Calculations on ZrIrGe (P-62m) with DFT-r2SCAN yield a near-Fermi-level density of states (DOS, window half-width ≈ 0.2 eV) of 0.487 states/eV per atom.
Calculations on MnGaGe (P4/nmm) (-1.6% strain applied along the [100] axis) with MACE-MPA-0 (machine-learned potential) yield a frequency of the lowest Γ-point optical mode (negative values denote imaginary frequencies) of 94.79 cm⁻¹.
With CAM-B3LYP, we obtain for Ga2AsSb (Cm) (+3% uniaxial strain along [100]) a calculated band gap of 2.9 eV. As measured, unstrained GaAs0.5Sb0.5 (alloy, F-43m) has a band gap of 0.81 eV.
With HISS, we obtain for Sc2Ga2AlN5 (R3m) a calculated min. direct gap of 4.119 eV.
Calculations on TaNb<sub>3</sub>B<sub>2</sub>C<sub>2</sub> (Cm) with N12 yield a formation energy of -0.5 eV atom⁻¹.
With DFT (LDA), we obtain for Rb<sub>3</sub>Na<sub>2</sub>I<sub>5</sub> (Immm) a CBM effective mass of 0.28 m₀.
Calculations on rutile IrO<sub>2</sub> with DFT-r2SCAN yield a (ρλ)_c of 16.04 10⁻¹⁶ Ω m².
Calculations on hexagonal MoP (+0.8% strain applied along the [1-100] axis) with DFT-r2SCAN yield a mean strain normal to the load axis of -0.189 %.
With DFT-HSE06, we obtain for Cs<sub>2</sub>AsF<sub>5</sub> (I4mm) a volume per atom of 24 Å^3/atom.
Calculations on HgZn<sub>3</sub>S<sub>4</sub> (Cm) (at 0.5 GPa) with MACE-MPA-0 (machine-learned potential) yield a frequency of the lowest Γ-point optical mode (negative values denote imaginary frequencies) of 37.83 cm⁻¹.
Calculations on SiP (P-3m1) with r²SCAN+rVV10 yield a frequency of the lowest Γ-point optical mode (negative values denote imaginary frequencies) of 114.1 cm⁻¹, an orientation-averaged phonon thermal conductivity at 300 K of 76.84 W/(m K), an in-plane (⊥ c) lattice thermal conductivity at 300 K of 113.5 W/(m K), a lattice thermal conductivity κ<sub>L</sub> along c at 300 K of 3.535 W/(m K) and a mean phonon thermal conductivity κ<sub>ph</sub> at 300 K, excluding phonon-isotope scattering of 78.87 W/(m K).
With DFT-PBEsol, we obtain for AcScTeO<sub>6</sub> (P312) (-1% strain applied along the [0001] axis) a strain energy E<sub>s</sub> of 0.575 meV atom⁻¹ and a uniaxial normal stress (compression negative) of -1.055 GPa.
Calculations on CsIO<sub>3</sub> (R3m) with DFT-HSE06 yield a volumetric mass density of 4.845 g cm⁻³, a cell length a of 6.669 Å, a lattice constant c of 8.216 Å and an average Cs-site bond length (12 nearest neighbors) of 3.381 Å. In experiments on it, a = 6.605, c = 8.087 Å (296 K, diffraction). In experiments on CsIO3 (phase not stated), the density is 4.99 g/cm³ (X-ray density, X-ray diffraction).
Calculations on ZrVN<sub>2</sub> (P-6) with SCAN+rVV10 yield a calculated band gap of 0.0 eV.
Calculations on MgCdZn2Te2Se2 (C2) with PET-OMAD-S (machine-learned potential) yield a formation energy of -0.6 eV atom⁻¹.
With r²SCAN+D3(BJ), we obtain for WVS3Se (P3m1) (+0.5% biaxial strain in the (0001) plane) a volume per atom of 18 Å^3/atom.